| Crystal | Space group | Case | Theory | Remark | Result | experiment |
|---|---|---|---|---|---|---|
| rhombohedral CoPdOS | R3m | +2.4% strain along the [0001] axis, no transverse cell relaxation | PET-OMat-S (machine-learned potential) | - | strain energy 9.518 meV per atom; σ_uniaxial (tensile > 0) 9.298 GPa | - |
| HgMg3S2Se2 | Pmm2 | - | PET-MAD-S 1.6+D3(BJ) (machine-learned potential) | - | volume 24.9 Å³/atom | - |
| Al2TeSe | R3m | - | MACE-MPA-0+D3(BJ) (machine-learned potential) | - | frequency of the lowest Γ-point optical mode (negative values denote imaginary frequencies) 59.12 cm^-1 | - |
| HfZr2SiO8 | I-4 | at 15 GPa | PBE | - | calculated energy gap 4.28 eV | - |
| cubic PtZrGe | P4̄3m | - | PBE | doubtful: it includes the strain energy of another functional's geometry | relative energy E_rel (reference: F4̄3m ordering) 413.7 meV per atom | - |
| orthorhombic ZnPdPtCo | Pmm2 | (100)-plane biaxial strain: +2% | PBE | - | net spin moment 0.59 μB per atom | - |
| tetragonal ZnMgO₂ | P4/mmm | [100] axis strained uniaxially by +2% | PET-OMAD-S (machine-learned potential) | - | frequency of the lowest Γ-point optical mode (negative values denote imaginary frequencies) 178.5 cm^-1 | - |
| tetragonal SnCdO₂ | P4mm | - | PBE+D3(BJ) | - | effective mass of electrons 0.37 mₑ | - |
| TaNbP2 | Imm2 | Imm2 order with 17% unlike pairs | LDA | - | volume 15.3 Å³/atom | - |
| tetragonal Mg₃CdSeTe₃ | P4/mmm | - | PBEsol | doubtful | electronic density of states near the Fermi level (within about 0.2 eV) 0.085 states/eV per atom | - |
| monoclinic Ge₃Si₃N₈ | C2 | (010)-plane biaxial strain: +2% | SevenNet-l3i5 (machine-learned potential) | - | volume 10.8 Å³/atom | - |
| Bi3TiAl2O9 | P4/mmm | at 4 GPa | LDA | - | electronic density of states near the Fermi level (within about 0.4 eV) 0.183 states/eV per atom | - |
| trigonal Ge₂BiScS₅ | P3m1 | - | rev-vdW-DF2 | - | volume 21.9 Å³/atom | - |
| tetragonal NbZrSr₂O₆ | P4/mmm | under an applied pressure of 6 GPa | PBE | - | volume strain ε_V -3.392 % | - |
| HCrO2 | Pnma | - | HSE06 | - | net spin moment 0.75 μB per atom | - |
| rhombohedral Ge₅Si₃ | R3m | - | TPSS | - | calculated E_g (direct) 0.709 eV | - |
| rhombohedral ScLaO₃ | R3̄c | - | SCAN | - | effective mass of electrons 1.16 mₑ | - |
| trigonal MgGe₂SnO₅ | P3m1 | - | rSCAN | - | calculated E_g (direct) 0.558 eV | - |
| 24R-SiC | R3m | (0001)-plane biaxial strain: -1% | PET-OMat-S (machine-learned potential) | - | strain energy 3.858 meV per atom; mean in-plane stress σ_∥ (positive = tensile) -6.016 GPa | - |
| Mg2AsBr | R-3m | on the lattice of Mg2PBr | PBE | - | mean NN distance 2.705 Å; avg. NN distance at the As site (6 neighbors) 2.597 Å | - |
| tetragonal Pb₃SSe₂ | I4/mmm | - | PBE | - | volume 29.0 Å³/atom | - |
| hexagonal Al₂CuIr | P6₃mc | [11̄00] axis strained uniaxially by -2.4% | SevenNet-0 (machine-learned potential) | - | volume 14.6 Å³/atom | - |
| tetragonal Ga₃SbS₄ | I4/mmm | (001)-plane biaxial strain: -3% | PBE | - | strain energy 16.63 meV per atom; mean in-plane stress σ_∥ (positive = tensile) -4.623 GPa | - |
| trigonal FeI₂ | P3̄m1 | - | r²SCAN+rVV10 | - | electronic density of states near the Fermi level (within about 0.2 eV) 0.887 states/eV per atom; average Fermi velocity 1.407 10⁵ m/s; spin polarisation in the vicinity of the Fermi level -100 %; highest spin magnetic moment among all atomic sites 3.505 μB | ordered moment = 3.7 μB (for Fe) |